Computed values

## Mn3Co20B6 in Fm-3m
r2SCAN results
mass per unit volume: 8.23 g/cc
ΔE vs. competing phases: 44 meV/atom
crystal binding energy relative to isolated atoms: 5.01 eV per atom
electronic density of states at the Fermi level N(E_F): 0.75 per eV per atom

## Zr5Al3N in P63/mcm, (0001) surface
r2SCAN results
surface energy: 1.90 J/m2

## MnCa6N5 in P63/mcm
r2SCAN results
highest magnetic moment on any atom: 1.63 μB
magnetization: 0.00 T
min(E_non-FM) − E_FM: -4 meV per magnetic atom

## Na2LaCO7P in P21/m
the RPA on the volume (on PBEsol's orbitals) results
RPA atomic volume: 14.44 Å³/atom

## BiPd4Li3 in Pmma
the RPA on the bulk modulus (on r²SCAN's orbitals) results
bulk modulus in the random-phase approximation: 88.6 GPa

## CuC2H3PO3·H2O in P21/c
r²SCAN+U+rVV10 results
cell volume per atom: 10.0 Å³/atom
experiment: volume = 10.53 Å³/atom (296 K, diffraction)

## CdCu2GeSe3S in Cm
r²SCAN+rVV10 results
formation energy per atom: -0.43 eV per atom

## NiAs-type MnSe
r2SCAN results
formation energy per atom: -0.93 eV per atom
experiment: MnSe (α, Fm-3m): formation enthalpy = -171.5 kJ/mol, or -0.8887 eV/atom (298.15 K)

## Ni2SiO4 in Fd-3m
HSE06, on the structure from r²SCAN+U results
electronic dielectric constant: 3.80

## Ca2AlCrO5 in Ima2
r2SCAN results
formation energy per atom: -3.07 eV per atom

## Cr3Si-type PtNb3, (221) face
r2SCAN results
surface energy: 2.65 J/m2

## AlLa3O6 in Cmc21
r²SCAN, at 300 K with vibrations results
vibrationally corrected r²SCAN volume at 300 K: 15.73 Å³/atom

## Ni2HfCe in Amm2
r2SCAN results
mass per unit volume: 10.17 g/cc
ΔE vs. competing phases: 116 meV/atom
crystal binding energy relative to isolated atoms: 5.24 eV per atom
electronic density of states at the Fermi level N(E_F): 0.80 per eV per atom

## MnCoGa in P-3m1
r2SCAN results
net magnetization: 0.00 μB per atom

## Ca3BO3As in P63/mmc
r²SCAN+rVV10 results
modulus of rigidity (G): 50 GPa
modulus of elasticity in tension: 122 GPa

## Al3Nb3C in Fd-3m
r2SCAN results
formation energy per atom: -0.51 eV per atom

## L21 SnMnNi2
PBEsol+DMFT at 600 K with a fixed double counting, paramagnetic results
gap in the paramagnetic DMFT spectral function: 0.0 eV
maximum instantaneous local moment along a single axis (DMFT): 3.73 μB
largest screened local moment along one axis from paramagnetic DMFT: 3.60 μB

## Li2CaSiO4 in I-42m
derived from AFQMC on cohesion (with the RPA's size correction) results
electron correlation contribution to the cohesive energy: 1.69 eV per atom

## SrSi3 in I4/mmm
r2SCAN results
modulus of rigidity (G): 47 GPa
modulus of elasticity in tension: 111 GPa

## TlCr3O8 in C2/m
r²SCAN+U results
modulus of rigidity (G): 20 GPa
modulus of elasticity in tension: 51 GPa

## TiAgF6 in P-1
r²SCAN+U+rVV10 results
formation energy per atom: -2.73 eV per atom

## monazite-type CaSeO4 in P21/c
r2SCAN results
bulk modulus B_0: 70 GPa

## Sr10MnRu4O20 in I4/mmm
r2SCAN results
remark: the magnetic order is undecided
highest magnetic moment on any atom: 2.70 μB
magnetization: 0.00 T
absolute spin polarisation at the Fermi level: 0.00 %
min(E_non-FM) − E_FM: -1 meV per magnetic atom

## Ga2Ta3 in P4/mbm
r2SCAN results
strain at ultimate tensile strength (UTS): 28 %
σ_ideal (tension ∥ c): 35.7 GPa

## CrKF6 in R-3
r²SCAN+U results
cell volume per atom: 13.8 Å³/atom

## Mn3Co4Al in I4/mmm, (314) surface
r2SCAN results
surface energy: 2.56 J/m2

## Ru2Pr5O12 in C2/m
r²SCAN+rVV10 results
remark: 4f moments left out
highest magnetic moment on any atom: 1.34 μB
magnetization: 0.00 T
min(E_non-FM) − E_FM: -23 meV per magnetic atom

## Al2Fe3B2 in Cmmm, (101) face
r2SCAN results
surface energy: 1.93 J/m2

## VSbO5 in C2/c
HSE06 results
calculated band gap: 3.63 eV

## Y5Mo2O12 in C2
r²SCAN+U results
cell volume per atom: 13.2 Å³/atom
experiment: Y5Mo2O12 (C2/m): volume = 13.10 Å³/atom (diffraction)

## Pt4SeS3 in P-4m2
GW (G0W0@HSE06) results
calculated band gap: 1.70 eV

## FeMn in Pmma
PBEsol+DMFT at 600 K with a fixed double counting results
magnetic-ion share of the DMFT DOS at the gap edge where that share is smaller (0 if gapless or if a wide band sets the gap): 0.00 %
average long-lived magnetic moment of the Mn atoms from DMFT: 3.22 μB